AlGaO3 (R3c), +1.2% biaxial strain in the (0001) plane by PBE0 => calculated min. direct gap 6.628 eV; vs experimental value: AlGaO3 (alloy, R-3c): band gap 6.45 eV (film, XPS energy-loss onset)
K2Se4ZnZr (F-43m) by HSE06@PBE => calculated min. direct gap 2.018 eV
ordered PbS0.5Se0.5 (R-3m) by DFT (PBEsol) => calculated min. direct gap 0.176 eV; vs experimental value: PbS0.5Se0.5 (alloy, Fm-3m): band gap 0.33 eV (300 K)
ordered W0.5Mo0.5SSe (P3m1), +2% uniaxial strain along [11-20], other dimensions held by HSE06@PBE => calculated min. direct gap 1.995 eV; vs experimental value: W0.5Mo0.5SSe (alloy, P63/mmc): optical gap 1.74 eV (nanostructure, UV-Vis absorbance)
AlCuF4 (Cmmm) by DFT (PBE) => calculated min. direct gap 0.640 eV
Li8O6Pt (R-3), at 2.5 GPa by HSE06@PBE => calculated min. direct gap 4.038 eV
B3 OZn by GW (G0W0 from PBE) => calculated min. direct gap 1.741 eV; vs experimental value: band gap 3.27 eV (zinc blende)
AlCaO4Y (I4mm) by PBE0@PBE => calculated min. direct gap 6.744 eV
ordered Hf0.5Zr0.25Ti0.25O2 (Pmm2), at 1.5 GPa by DFT (PBEsol) => calculated min. direct gap 2.872 eV
Br3CdCs (P6_3/mmc), +5.4% shear strain between [11-20] and [1-100] by DFT (PBE) => calculated min. direct gap 2.850 eV; vs experimental value: unstrained Br3CdCs (P63/mmc): optical gap 4.1 eV (experimental value quoted from earlier work)
InNaS2 (R-3m), +3% biaxial strain in the (0001) plane by HSE06@PBE => calculated min. direct gap 2.863 eV
BrISr, two-dimensional structure by HSE06@PBE => calculated min. direct gap 5.493 eV
SiGe (P3m1) by PBE0 => calculated min. direct gap 1.637 eV
wurtzite AsGa (P6_3mc), +1.5% biaxial strain in the (0001) plane, other dimensions held by GW (G0W0 from PBE) => calculated min. direct gap 0.975 eV; vs experimental value: unstrained AsGa (sphalerite, F-43m): band gap 1.43 eV (at Γ)
ordered CuInS1.5Se0.5 (C2) by DFT (PBEsol) (remark: doubtful: the gap is so narrow that the bands may be crossed or inverted) => calculated min. direct gap 0.029 eV; vs experimental value: CuInS1.5Se0.5 (alloy, I-42d): band gap 1.3 eV (film, spray pyrolysis)
ordered Ge0.5Si0.5O2 (P2_12_12), +2.4% biaxial strain in the (100) plane by DFT (PBEsol) => calculated min. direct gap 2.660 eV
Ag3CuO2 (R-3m) by HSE06 hybrid DFT => calculated min. direct gap 1.252 eV
rutile-type O2Si, -1.2% uniaxial strain along [110] by DFT-LDA => calculated min. direct gap 5.782 eV; vs experimental value: unstrained O2Si (P42/mnm): optical gap 8.75 eV (single crystal, 290 K, optical absorption threshold)
AlLa2LuO6 (P-6m2) by AM05 => calculated min. direct gap 3.541 eV
ordered ZnS0.5Se0.5 (Cm) by RPBE => calculated min. direct gap 1.878 eV
AgCl (P6_3mc) by PBE+D3 (remark: doubtful: it relaxed to a cell whose proportions differ from the given one's by over 8%) => calculated min. direct gap 1.222 eV; vs experimental value: AgCl (Fm-3m): smallest direct gap 5.15 eV (single crystal, direct transition at zone centre)
sulvanite-type Cu3S4Ta (P-43m) by r2SCAN meta-GGA => calculated min. direct gap 2.530 eV
ordered WSe1.5Te0.5 (P3m1), -2% uniaxial strain along [11-20] by HSE06@PBE => calculated min. direct gap 1.864 eV
3C-GaP by GW (G0W0 from LDA) => calculated min. direct gap 2.315 eV; vs experimental value: smallest direct gap 2.8 eV (zincblende, 0 K)